DFT (PBEsol) predicts that rhombohedral NaCa₂CsCl₆ (sodium calcium cesium chloride) in #146 has a bulk modulus B of 25 GPa. HSE06 hybrid DFT gives tetragonal ordered MgSe₀.₅Te₀.₅ in #123 (sheared by +2.25% between the [100] and [001] axes) a calculated band gap of 1.32 eV. DFT (PBEsol) predicts that hexagonal BaRh₃B₂ (barium rhodium boride) in #191 (-2% equibiaxial strain in (0001)) has a V/N of 13.4 A^3/atom. HSE06 hybrid DFT gives Al5Y in P4/mmm a lowest Γ-point phonon frequency excluding acoustic modes (imaginary reported as negative) of 116.7 cm⁻¹. MACE-MPA-0 (machine-learned potential) predicts that tetragonal Ca₃Ag₂Al intermetallic in #123 has a bulk modulus B of 34 GPa. MS0 gives Pb7SSe5Te in R3m (remark: doubtful: it includes the strain energy of another functional's geometry) an enthalpy of formation of -0.48 eV atom⁻¹. PET-MAD-S 1.6 (machine-learned potential) predicts that orthorhombic CsAg₂Bi intermetallic in #59 has a bulk modulus B of 18 GPa. LC-ωPBE predicts that B3N2P in C222 has a calculated band gap of 7.51 eV. DFT (PBEsol) predicts that triclinic BaAgO₄ (barium silver oxide) in #2 (remark: doubtful: it relaxed to a cell whose proportions differ from the given one's by over 8%) has a hole eff. mass (directional harmonic avg.) of 2.595 m0, a VRH shear modulus G of 16.39 GPa, an aggregate Young's modulus Y (VRH) of 44.18 GPa, a maximum phonon frequency at Γ (simulation cell) of 1200 cm⁻¹, an isotropic Poisson ratio (VRH) of 0.348 and a longitudinal wave speed cL in a polycrystal of 3.586 km s⁻¹. r2SCAN meta-GGA gives MgZnSe2 in R3m (at 3 GPa) a volumetric change of -4.677 %. r2SCAN meta-GGA gives orthorhombic TiMoN₂ (titanium molybdenum nitride) in #58 a density of states within about 0.2 eV of the Fermi energy of 0.403 states/eV per atom. r²SCAN+D4 predicts that orthorhombic Ba₂SrO₃ (barium strontium oxide) in #71 has an enthalpy of formation of -2.90 eV atom⁻¹. PET-OMAD-S (machine-learned potential) predicts that rhombohedral BeZnTe₂ (beryllium zinc telluride) in #160 ((0001) in-plane biaxial strain of +4.5%, no out-of-plane cell relaxation) has an energy relative to the unstrained structure of 36.58 meV atom⁻¹ and a mean in-plane normal stress in the tension-positive convention of 4.699 GPa. SevenNet-l3i5+D3(BJ) (machine-learned potential) gives wurtzite BeS (+1.5% equibiaxial strain in (112̄0)) a lowest Γ-point phonon frequency excluding acoustic modes (imaginary reported as negative) of 147.6 cm⁻¹. DFT (PBEsol) gives tetragonal ordered W₀.₅Mo₀.₅Pt₂ in #123 (under uniaxial strain of +1.6% in the [001] direction) (remark: doubtful) an energy relative to the unstrained structure of 3.784 meV atom⁻¹. HSE06 hybrid DFT predicts that IrIn6 in P4/mmm (at 4 GPa) (remark: doubtful) has a density of states within about 0.2 eV of the Fermi energy of 0.414 states/eV per atom. r2SCAN meta-GGA gives tetragonal Sc₂Ag₃ intermetallic in #139 a unit-cell edge length a of 3.504 Å, a lattice parameter c of 15.60 Å, a density of 7.168 g/cm³ and a ⟨dNN⟩ of 2.911 Å. r²SCAN+SOC gives MgCu2ZnGa2 in P-3m1 an enthalpy of formation of -0.06 eV atom⁻¹. DFT-LDA predicts that WRuCu2 in I4/mmm has a density of states within about 0.2 eV of the Fermi energy of 0.556 states/eV per atom and an average vF of 5.068 10⁵ m/s. PBE0 gives orthorhombic AgTlTe (silver thallium telluride) in #62 ((001) in-plane biaxial strain of +1.6%, no out-of-plane cell relaxation) a calculated band gap of 1.75 eV. GFN1-xTB (tight binding) predicts that tetragonal ordered Ga₀.₂Al₀.₈P in #119 has an elastic tensor component C44 of 49.33 GPa, an isotropic Poisson ratio (VRH) of 0.265, an empirical Vickers hardness estimate of 5.726 GPa, a longitudinal wave speed cL in a polycrystal of 6.812 km s⁻¹, a polycrystalline transverse sound velocity of 3.855 km s⁻¹ and a Debye temperature derived from elastic moduli of 458.0 K. PET-OMat-S (machine-learned potential) gives cubic Cu₃N (copper nitride) in #221 (+2.25% equibiaxial strain in (001)) a V/N of 14.3 A^3/atom. Measurements on unstrained Cu3N (Pm-3m) find a volume of 13.87 Å³/atom (diffraction). vdW-DF-cx predicts that rhombohedral Sc₂In₂AlN₅ (scandium indium aluminum nitride) in #160 has a V/N of 11.4 A^3/atom. SevenNet-0 (machine-learned potential) predicts that rhombohedral CaCrF₆ (calcium chromium fluoride) in #148 has a lowest Γ-point phonon frequency excluding acoustic modes (imaginary reported as negative) of 36.89 cm⁻¹. DFT (PBEsol) gives orthorhombic VFeRhPt intermetallic in #47 (under uniaxial strain of +1% in the [001] direction, other dimensions fixed) (remark: doubtful; without LO-TO splitting) an ω_max(Γ) of 226 cm⁻¹. PET-OMAD-S (machine-learned potential) gives antifluorite Na2Se in Fm-3m an average κL at 300 K of 3.391 W/mK and a mean κ_lat of the monoisotopic crystal at T = 300 K of 3.420 W/mK. r2SCAN meta-GGA gives cubic BaCl₂ an average κL at 300 K of 3.246 W/mK and a mean κ_lat of the monoisotopic crystal at T = 300 K of 3.282 W/mK. AFQMC gives zinc-blende BeSe (at 5 GPa) a bulk modulus B of 98 GPa. In the lab, BeSe (F-43m) at ambient pressure shows a bulk modulus of 92.2 GPa. r2SCAN meta-GGA predicts that β-BeO (remark: without LO-TO splitting) has an ω_max(Γ) of 989 cm⁻¹. In the lab, BeO (bromellite, P63mc) shows a highest zone-centre phonon of 1097 cm⁻¹ (Raman). r2SCAN meta-GGA gives rock-salt CTa a unit-cell edge length a of 4.462 Å, a density of 14.43 g/cm³, a ⟨dNN⟩ of 2.231 Å, a minimum first-shell distance around C of 2.231 Å and a longest C bond length in the first coordination shell of 2.231 Å. As measured, CTa (Fm-3m) has a = 4.455 Å (rock-salt (B1), most probable value of several determinations) and a density of 14.5 g/cm³ (cubic, 293 K). SevenNet-l3i5 (machine-learned potential) predicts that SrRhGa3 in I4mm has a bulk modulus B of 63 GPa. r2SCAN meta-GGA predicts that LiCd2InTeSe3 in Cm has a V/N of 29.1 A^3/atom.